* SnGe2Te3 [Cm]: PET-OMat-S (machine-learned potential) (remark: without LO-TO splitting) highest-frequency Γ mode without LO–TO splitting 148 cm⁻¹
* calcium tin phosphide Ca4SnP [P4/mmm]: PET-MAD-S 1.6 (machine-learned potential) (remark: without LO-TO splitting) highest-frequency Γ mode without LO–TO splitting 215 cm⁻¹
* yttrium fluorosulfide [Pnma]: DFT-PBEsol (remark: without LO-TO splitting) highest-frequency Γ mode without LO–TO splitting 352 cm⁻¹
* magnesium tin telluride Mg2SnTe3 [Immm]: DFT (LDA) (remark: without LO-TO splitting) highest-frequency Γ mode without LO–TO splitting 212 cm⁻¹
* ruthenium zinc silicide Ru3Zn2Si [Cmmm]: DFT (r2SCAN) (remark: without LO-TO splitting) highest-frequency Γ mode without LO–TO splitting 382 cm⁻¹
* AgLaRu2Ge2 [P4mm]: DFT-PBEsol (remark: without LO-TO splitting) highest-frequency Γ mode without LO–TO splitting 282 cm⁻¹
* TiNb2Al9 intermetallic [Fmmm], at 2.5 GPa: DFT (r2SCAN) (remark: without LO-TO splitting) highest-frequency Γ mode without LO–TO splitting 396 cm⁻¹
* hexagonal gallium(III) sulfide, under biaxial strain of -1% in the (0001) plane: DFT-PBEsol (remark: without LO-TO splitting) highest-frequency Γ mode without LO–TO splitting 396 cm⁻¹; vs expt.: unstrained Ga2S3 (Cc): highest zone-centre phonon = 407 cm⁻¹ (powder, Raman scattering)
* Sr4ZnO5 [I4/mmm]: rigid-ion Morse (force field) (remark: without LO-TO splitting) highest-frequency Γ mode without LO–TO splitting 644 cm⁻¹
* ordered Sr0.25Ca0.75S [P4/mmm], +0.75% strain applied along the [110] axis: vdW-DF2 (remark: without LO-TO splitting) highest-frequency Γ mode without LO–TO splitting 279 cm⁻¹
* anatase titanium dioxide [I41/amd], under biaxial strain of +0.8% in the (001) plane: DFT-PBEsol (remark: without LO-TO splitting) highest-frequency Γ mode without LO–TO splitting 602 cm⁻¹; vs expt.: unstrained TiO2 (anatase, I41/amd): highest zone-centre phonon = 639 cm⁻¹ (powder, Raman)
* ZnGa2Te4 [P-42m], on the lattice of ZnAl2Te4: DFT (r2SCAN) (remark: without LO-TO splitting) highest-frequency Γ mode without LO–TO splitting 227 cm⁻¹